compound; space group; case; functional; remark; result; measured
BAlAsSb; Pmm2; -; PET-MAD-S 1.6 (machine-learned potential); -; "Hill shear modulus 48.80 GPa; isotropic Young's modulus in the Voigt–Reuss–Hill (VRH) scheme 120.6 GPa; VRH Poisson's ratio 0.236; empirically estimated Vickers hardness 7.369 GPa; longitudinal wave velocity of the polycrystalline aggregate 5.468 km/s; S-wave velocity of the polycrystalline material 3.216 km/s"; -
MgZn₂S₂Se; P3m1; -; SevenNet-l3i5 (machine-learned potential); -; "Hill shear modulus 21.13 GPa; isotropic Young's modulus in the Voigt–Reuss–Hill (VRH) scheme 56.80 GPa; elastic stiffness c11 96.44 GPa; elastic stiffness c12 46.18 GPa; elastic stiffness c13 39.22 GPa; elastic stiffness c33 104.5 GPa"; -
CrMnP2; P-3m1; -; PET-OMat-S (machine-learned potential); -; "Hill shear modulus 86.40 GPa; isotropic Young's modulus in the Voigt–Reuss–Hill (VRH) scheme 218.1 GPa; elastic stiffness c11 188.8 GPa; elastic stiffness c12 98.10 GPa; elastic stiffness c13 144.9 GPa; elastic stiffness c33 305.4 GPa"; -
InBNP; P3m1; on the lattice of GaBNP; PBE; -; "Hill shear modulus 47.71 GPa; isotropic Young's modulus in the Voigt–Reuss–Hill (VRH) scheme 134.2 GPa; elastic stiffness c11 352.4 GPa; elastic stiffness c12 151.2 GPa; elastic stiffness c13 149.0 GPa"; -
Cs₂AuTlI₆; P4/mmm; -; PET-OMat-S (machine-learned potential); -; "Hill shear modulus 3.98 GPa; isotropic Young's modulus in the Voigt–Reuss–Hill (VRH) scheme 10.77 GPa; elastic stiffness c11 24.86 GPa; elastic stiffness c12 10.78 GPa; elastic stiffness c13 3.96 GPa; elastic stiffness c33 23.67 GPa"; -
Ba₄HfZr₃O₁₂; Im3̄m; -; MACE-MPA-0 (machine-learned potential); -; "Hill shear modulus 88.19 GPa; isotropic Young's modulus in the Voigt–Reuss–Hill (VRH) scheme 221.7 GPa; elastic stiffness c11 289.6 GPa; elastic stiffness c12 83.12 GPa; elastic stiffness c44 79.37 GPa"; -
gamma-TiAl; -; -; EAM (force field); -; "Hill shear modulus 22.52 GPa; isotropic Young's modulus in the Voigt–Reuss–Hill (VRH) scheme 61.02 GPa; elastic stiffness c11 137.4 GPa; elastic stiffness c12 42.42 GPa; elastic stiffness c13 55.75 GPa; elastic stiffness c33 72.67 GPa"; TiAl (γ, P4/mmm): shear modulus = 75.7 GPa (298 K), Young's modulus = 175 GPa
Ga4SbP3; P-43m; on the lattice of Al4SbP3; PET-OMAD-S (machine-learned potential); -; "Hill shear modulus 40.10 GPa; isotropic Young's modulus in the Voigt–Reuss–Hill (VRH) scheme 99.58 GPa; elastic stiffness c11 101.6 GPa; elastic stiffness c12 45.59 GPa; elastic stiffness c44 51.01 GPa; VRH Poisson's ratio 0.242"; -
Cd3ZnSe2Te2; P3m1; -; Stillinger-Weber (force field); -; "Hill shear modulus 24.24 GPa; isotropic Young's modulus in the Voigt–Reuss–Hill (VRH) scheme 62.50 GPa; elastic stiffness c11 83.51 GPa; elastic stiffness c12 33.83 GPa; elastic stiffness c13 30.85 GPa; elastic stiffness c33 87.22 GPa"; -
Sb7GaAs8; Pm; -; PET-MAD-S 1.6 (machine-learned potential); -; "Hill shear modulus 19.34 GPa; isotropic Young's modulus in the Voigt–Reuss–Hill (VRH) scheme 49.40 GPa; VRH Poisson's ratio 0.277; longitudinal wave velocity of the polycrystalline aggregate 3.192 km/s; S-wave velocity of the polycrystalline material 1.773 km/s; Debye temperature from elastic constants 199.3 K"; -
YAgSeTe; R3m; -; PET-OMat-S+D3(BJ) (machine-learned potential); -; "Hill shear modulus 19.94 GPa; isotropic Young's modulus in the Voigt–Reuss–Hill (VRH) scheme 53.90 GPa; elastic stiffness c11 101.1 GPa; elastic stiffness c12 44.41 GPa; elastic stiffness c13 46.73 GPa; elastic stiffness c33 72.61 GPa"; -
zinc-blende GaN; F-43m; -; PBE+D3(BJ); -; "Hill shear modulus 104.0 GPa; isotropic Young's modulus in the Voigt–Reuss–Hill (VRH) scheme 261.3 GPa; elastic stiffness c11 259.9 GPa; elastic stiffness c12 138.3 GPa; elastic stiffness c44 148.9 GPa"; "C11 = 285 GPa (4.7 K, picosecond acoustics); GaN (F-43m): Young's modulus = 293 GPa (film, Berkovich nanoindentation), C12 = 149 GPa (film, 515 nm, 295 K, surface Brillouin scattering), C44 = 157.7 GPa (film, 515 nm, 295 K, surface Brillouin scattering); GaN (P63mc): shear modulus = 120 GPa (isotropic average)"
AlLuTa₂O₈; P2; -; MACE-MPA-0 (machine-learned potential); -; "Hill shear modulus 63.53 GPa; isotropic Young's modulus in the Voigt–Reuss–Hill (VRH) scheme 170.7 GPa; VRH Poisson's ratio 0.343; longitudinal wave velocity of the polycrystalline aggregate 5.670 km/s; S-wave velocity of the polycrystalline material 2.769 km/s; Debye temperature from elastic constants 409.6 K"; -
In₅P₂As₂Sb; I4̄m2; -; PET-OMAD-S+D3(BJ) (machine-learned potential); -; "Hill shear modulus 24.52 GPa; isotropic Young's modulus in the Voigt–Reuss–Hill (VRH) scheme 64.65 GPa; elastic stiffness c11 96.78 GPa; elastic stiffness c12 30.88 GPa; elastic stiffness c13 49.82 GPa; elastic stiffness c33 79.94 GPa"; -
fluorite ZrO₂; -; -; LDA; -; "Hill shear modulus 117.0 GPa; isotropic Young's modulus in the Voigt–Reuss–Hill (VRH) scheme 306.6 GPa; elastic stiffness c11 573.6 GPa; elastic stiffness c12 118.3 GPa; elastic stiffness c44 72.30 GPa"; "Young's modulus = 200 GPa (cubic, ceramic, 293 K), C11 = 410 GPa (cubic, single crystal), C12 = 110 GPa (cubic, single crystal, Y2O3-stabilised, 4-20 wt% Y2O3), C44 = 60 GPa (cubic, single crystal, Y2O3-stabilised, 4-20 wt% Y2O3); ZrO2 (baddeleyite, P21/c): shear modulus = 97 GPa"
SnGe; F-43m; -; PBEsol; -; "Hill shear modulus 30.70 GPa; isotropic Young's modulus in the Voigt–Reuss–Hill (VRH) scheme 77.25 GPa; elastic stiffness c11 82.82 GPa; elastic stiffness c12 38.37 GPa; elastic stiffness c44 38.12 GPa; VRH Poisson's ratio 0.258"; -
Y₂ScAlO₆; R3̄; -; SevenNet-l3i5 (machine-learned potential); -; "Hill shear modulus 68.31 GPa; isotropic Young's modulus in the Voigt–Reuss–Hill (VRH) scheme 176.4 GPa; elastic stiffness c11 301.9 GPa; elastic stiffness c12 131.5 GPa; elastic stiffness c13 52.75 GPa; elastic stiffness c33 224.9 GPa"; -
murdochite-type Mg₆MnO₈; -; -; MACE-MPA-0 (machine-learned potential); -; "Hill shear modulus 91.66 GPa; isotropic Young's modulus in the Voigt–Reuss–Hill (VRH) scheme 224.1 GPa; elastic stiffness c11 230.9 GPa; elastic stiffness c12 86.51 GPa; elastic stiffness c44 107.5 GPa; VRH Poisson's ratio 0.223"; -
Sr₂TiRuO₆; P4/mbm; -; MACE-MPA-0 (machine-learned potential); -; "Hill shear modulus 66.24 GPa; isotropic Young's modulus in the Voigt–Reuss–Hill (VRH) scheme 174.6 GPa; largest normal-mode wavenumber at the simulation cell's Brillouin-zone center 763.9 1/cm; relative energy E_rel (reference: I4/m ordering) 5.654 meV/atom"; -
WV₃P₄; P3̄m1; -; PET-MAD-S 1.6 (machine-learned potential); -; "Hill shear modulus 129.2 GPa; isotropic Young's modulus in the Voigt–Reuss–Hill (VRH) scheme 315.2 GPa; elastic stiffness c11 291.1 GPa; elastic stiffness c12 92.52 GPa; elastic stiffness c13 143.6 GPa; elastic stiffness c33 380.5 GPa"; -
Li₂NbOsO₆; R3̄; -; MACE-MPA-0 (machine-learned potential); -; "Hill shear modulus 68.03 GPa; isotropic Young's modulus in the Voigt–Reuss–Hill (VRH) scheme 173.7 GPa; elastic stiffness c11 217.4 GPa; elastic stiffness c12 67.60 GPa; elastic stiffness c13 97.53 GPa; elastic stiffness c33 205.9 GPa"; -
Sr₂PbTiO₆; P4/mmm; -; SevenNet-l3i5 (machine-learned potential); -; "Hill shear modulus 74.39 GPa; isotropic Young's modulus in the Voigt–Reuss–Hill (VRH) scheme 186.9 GPa; elastic stiffness c11 245.1 GPa; elastic stiffness c12 71.40 GPa; elastic stiffness c13 66.84 GPa; elastic stiffness c33 247.7 GPa"; -
WMo₃S₈; Imm2; -; PET-OMat-S+D3(BJ) (machine-learned potential); -; "Hill shear modulus 36.83 GPa; isotropic Young's modulus in the Voigt–Reuss–Hill (VRH) scheme 91.70 GPa; VRH Poisson's ratio 0.245"; -
zinc-blende CdSe; -; -; optB86b-vdW; -; "Hill shear modulus 13.55 GPa; isotropic Young's modulus in the Voigt–Reuss–Hill (VRH) scheme 37.23 GPa; elastic stiffness c11 59.16 GPa; elastic stiffness c12 44.19 GPa; elastic stiffness c44 20.15 GPa"; "CdSe (F-43m): Young's modulus = 53 GPa (film, on GaSb (211)B substrate, nanoindentation); CdSe (P63mc): shear modulus = 15.3 GPa"
TiMo; Cmmm; -; SevenNet-0 (machine-learned potential); -; "Hill shear modulus 35.51 GPa; isotropic Young's modulus in the Voigt–Reuss–Hill (VRH) scheme 99.82 GPa; VRH Poisson's ratio 0.405; longitudinal wave velocity of the polycrystalline aggregate 5.478 km/s; S-wave velocity of the polycrystalline material 2.185 km/s; Debye temperature from elastic constants 292.1 K"; -
CsHg₄As₃; P4/mmm; -; PET-MAD-S 1.6 (machine-learned potential); doubtful: it relaxed to a cell whose proportions differ from the given one's by over 8%; "Hill shear modulus 9.49 GPa; isotropic Young's modulus in the Voigt–Reuss–Hill (VRH) scheme 25.15 GPa; elastic stiffness c11 45.49 GPa; elastic stiffness c12 17.23 GPa; elastic stiffness c13 17.85 GPa; elastic stiffness c33 26.25 GPa"; -
La2MnFeSi2; P-4m2; -; SevenNet-l3i5 (machine-learned potential); -; "Hill shear modulus 27.32 GPa; isotropic Young's modulus in the Voigt–Reuss–Hill (VRH) scheme 71.25 GPa; elastic stiffness c11 117.0 GPa; elastic stiffness c12 32.66 GPa; elastic stiffness c13 44.95 GPa; elastic stiffness c33 74.39 GPa"; -
PtCuIr; F4̄3m; -; PET-OMat-S (machine-learned potential); -; "Hill shear modulus 26.39 GPa; isotropic Young's modulus in the Voigt–Reuss–Hill (VRH) scheme 75.70 GPa; elastic stiffness c11 239.7 GPa; elastic stiffness c12 168.1 GPa; elastic stiffness c44 21.48 GPa; VRH Poisson's ratio 0.434"; -
In4SbP3; P-43m; on the lattice of In4SbAs3; SevenNet-l3i5 (machine-learned potential); -; "Hill shear modulus 25.17 GPa; isotropic Young's modulus in the Voigt–Reuss–Hill (VRH) scheme 60.33 GPa; elastic stiffness c11 59.69 GPa; elastic stiffness c12 20.19 GPa; elastic stiffness c44 29.60 GPa; VRH Poisson's ratio 0.199"; -
LiBiO3; R-3c; -; MACE-MPA-0+D3(BJ) (machine-learned potential); -; "Hill shear modulus 50.15 GPa; isotropic Young's modulus in the Voigt–Reuss–Hill (VRH) scheme 131.2 GPa; elastic stiffness c11 191.7 GPa; elastic stiffness c12 87.19 GPa; elastic stiffness c13 77.89 GPa; elastic stiffness c33 158.7 GPa"; -
Y₂InN₃; P3̄m1; -; LDA; -; "Hill shear modulus 101.6 GPa; isotropic Young's modulus in the Voigt–Reuss–Hill (VRH) scheme 257.2 GPa; elastic stiffness c11 348.3 GPa; elastic stiffness c12 111.9 GPa; elastic stiffness c13 100.3 GPa"; -
TiPtS4; P2/m; -; SevenNet-l3i5+D3(BJ) (machine-learned potential); -; "Hill shear modulus 27.80 GPa; isotropic Young's modulus in the Voigt–Reuss–Hill (VRH) scheme 72.49 GPa; VRH Poisson's ratio 0.304"; -